Calculated properties

cubic SrO(100)/trigonal CaMg₂As₂(0001)
functional: r2SCAN+rVV10 with HSE06 band edges
hole barrier from SrO into CaMg₂As₂: -3.11 eV
electron barrier from CaMg₂As₂ into SrO: -0.174 eV

body-centered tetragonal In(110)/monoclinic ScNbO₄(110) interface, fit 2
functional: r2SCAN+rVV10 with HSE06 band edges
remark: this method failed a lab check: a barrier's change between two metals on one substrate
n-type barrier height: 0.933 eV
p-type barrier height: 4.20 eV

a-SiO₂/a-HfO₂ interface with Pm–Sr oxide interlayer (cation ratio 75:25)
functional: r²SCAN
remark: a learned potential made the glass
threshold voltage shift: -0.764 V
thickness increment Δt: 2.59 Å
energy per cation with respect to the bulk crystalline oxide: -0.517 eV

hexagonal Sc₃InB₄ (P-6m2)
functional: r²SCAN
bulk elastic modulus: 134 GPa

tetragonal MgF₂(110)/cubic BaO(100) junction
functional: r2SCAN+rVV10
work of interfacial separation: 0.616 J m-2
smallest cross-interface atomic separation: 1.90 Å
interface dipole potential step ΔV: 1.59 eV

Zr(0001)/cubic perovskite-structured KMgF₃(110) stack
functional: r2SCAN+rVV10 with HSE06 band edges
n-type barrier height: 2.67 eV

α-cristobalite silica
functional: r²SCAN
volume per atom: 14.4 Å³/atom
measured: volume 14.27 Å³/atom (diffraction)

trigonal NiCuAl₃ (P3m1)
functional: r²SCAN
E_form: -0.46 eV/atom

interface of GaAs₀.₅P₀.₅ with Ge on Ge(110)
functional: HSE06 + SOC
hole barrier from GaAs₀.₅P₀.₅ into Ge: -0.745 eV
calculated bandgap of GaAs₀.₅P₀.₅: 1.64 eV
calculated bandgap of Ge: 0.716 eV

cubic LaB₆(111)/fluorite CaF₂(111) junction
functional: r2SCAN+rVV10
smallest cross-interface atomic separation: 2.45 Å
interface dipole potential step ΔV: 0.974 eV

interface of CdSe₀.₁₂₅Te₀.₈₇₅ with Cd₀.₈₁₂₅Mg₀.₁₈₇₅Te on MgTe(110)
functional: HSE06 + SOC
electron barrier from CdSe₀.₁₂₅Te₀.₈₇₅ into Cd₀.₈₁₂₅Mg₀.₁₈₇₅Te: 0.342 eV
hole barrier from CdSe₀.₁₂₅Te₀.₈₇₅ into Cd₀.₈₁₂₅Mg₀.₁₈₇₅Te: 0.0512 eV
calculated bandgap of CdSe₀.₁₂₅Te₀.₈₇₅: 1.17 eV
calculated bandgap of Cd₀.₈₁₂₅Mg₀.₁₈₇₅Te: 1.56 eV

cubic SrO(100)/α-SrBr₂(001)
functional: r2SCAN+rVV10 with HSE06 band edges
hole barrier from SrO into SrBr₂: 1.30 eV
electron barrier from SrBr₂ into SrO: 0.571 eV

cubic LaPt₃ (Pm-3m)
functional: r²SCAN
E_form: -0.88 eV/atom

P63/mmc Ti(0001) on F-43m ZnSe(111)B, fit 4
functional: r2SCAN+rVV10 with HSE06 band edges
remark: this method failed a lab check: a barrier's change between two metals on one substrate
n-type barrier height: 0.873 eV
p-type barrier height: 1.47 eV

orthorhombic YAlO₃(110)/rhombohedral MgTiO₃(0001) junction, fit 3
functional: r2SCAN+rVV10
work of interfacial separation: 1.92 J m-2
smallest cross-interface atomic separation: 1.98 Å
interface dipole potential step ΔV: -0.205 eV

interface of In₀.₇₅Ga₀.₂₅As with In₀.₂₅Al₀.₇₅As₀.₈₇₅Sb₀.₁₂₅ on AlAs₀.₂₅Sb₀.₇₅(001)
functional: HSE06 + SOC
electron barrier from In₀.₇₅Ga₀.₂₅As into In₀.₂₅Al₀.₇₅As₀.₈₇₅Sb₀.₁₂₅: 0.920 eV
hole barrier from In₀.₇₅Ga₀.₂₅As into In₀.₂₅Al₀.₇₅As₀.₈₇₅Sb₀.₁₂₅: 0.105 eV
calculated bandgap of In₀.₇₅Ga₀.₂₅As: 0.319 eV
calculated bandgap of In₀.₂₅Al₀.₇₅As₀.₈₇₅Sb₀.₁₂₅: 1.34 eV

P63/mmc La(0001) on P63/mmc InGaO3(0001)
functional: r2SCAN+rVV10
remark: this method failed a lab check: work of separation
work of interfacial separation: 3.85 J m-2

NaCuS (P63/mmc)
functional: r²SCAN
E_form: -0.80 eV/atom

P21/m V2O5(001) on P-3m1 Pd3P2S8(0001)
functional: r2SCAN+rVV10
work of interfacial separation: 0.160 J m-2
smallest cross-interface atomic separation: 3.06 Å
interface dipole potential step ΔV: 0.799 eV

fcc Cu(111)/rhombohedral CdCl₂(0001) junction
functional: r2SCAN+rVV10
remark: this method failed a lab check: work of separation
work of interfacial separation: 0.326 J m-2

bcc W(110)/monoclinic SrAl₄O₇(001) junction
functional: r2SCAN+rVV10
remark: this method failed a lab check: work of separation
work of interfacial separation: 2.07 J m-2

Zn2SnO4 (P4122), partner: Pt(111), face: (0 0 1)
functional: a learned potential, on a structure that it relaxed and DFT didn't
interfacial work of adhesion to (111)-oriented platinum, with both relaxation and energies from an ML potential rather than DFT: 1.22 J m-2
wetting ratio with Pt(111) from a machine-learned potential (structure relaxed with that potential, not with DFT): 0.28
MLIP interfacial energy with Pt(111) (MLIP-relaxed geometry, no DFT relaxation): 2.36 J m-2

Cu host with Ba solute at T = 500 K
functional: r²SCAN
ΔG_seg at grain boundaries: -2.28 eV
segregation energy at the most favorable site: -2.83 eV
volume misfit of the solute atom: 25.4 Å³

hexagonal Hf₂GaN (P6₃/mmc)
functional: r²SCAN
crystal density: 11.90 g/cm^3
energy relative to competing phases: 46 meV/atom
cohesive energy Ec: 6.30 eV/atom
electronic DOS g(EF): 0.29 per eV per atom